First-principles data

BaTa2O6 [P4/mmm]; HSE06+BSE; real part of the complex refractive index at 589 nm with excitonic effects 2.358
MgWO4 [I41/a]; r²SCAN; average high-frequency dielectric constant 3.995; long-wavelength index of refraction (isotropic average) 1.999 [observed: MgWO4 (P2/c): refractive index 2.0478 (at 633 nm, middle principal value, prism coupler)]